Computed values

crystal	symmetry	theory	enthalpy of formation [eV atom⁻¹]	measured
rhombohedral LaAlF6	R-3, no. 148	r2SCAN	-4.1	-
orthorhombic Li2C2	Cmce, no. 64	r2SCAN	-0.1	Li2C2 (Immm): formation enthalpy -59.4 kJ/mol, or -0.154 eV/atom (298 K)
monoclinic AlWO4	C2/m, no. 12	r²SCAN+U	-2.7	-
tetragonal Ba4La2Cu5TaO14	P4/mbm, no. 127	r2SCAN	-2.4	-
FeNi24Ga4Si3	Pm-3m	r2SCAN	-0.3	-
orthorhombic MnO2	Pbca, no. 61	r2SCAN	-2.0	MnO2 (P42/mnm): formation enthalpy -520 kJ/mol (298 K, Kubaschewski thermochemical tables)
hexagonal CaCN2	P6_3/mmc, no. 194	r²SCAN+rVV10	-1.1	CaCN2 (R-3m): formation enthalpy -352 kJ/mol, or -0.912 eV/atom (298 K)
trigonal Rh2Ti2V2N3	P-3m1, no. 164	r2SCAN	-1.2	-
orthorhombic La3Pd4Sb4	Immm, no. 71	r2SCAN	-1.1	-
monoclinic Rb3La4BiTiTa4O21	P2_1/m, no. 11	PBEsol	-2.9	-
W4NiIr3	Amm2	r2SCAN	-0.2	-
monoclinic Ca9Lu2O12	C2/m, no. 12	HSE06	-3.1	-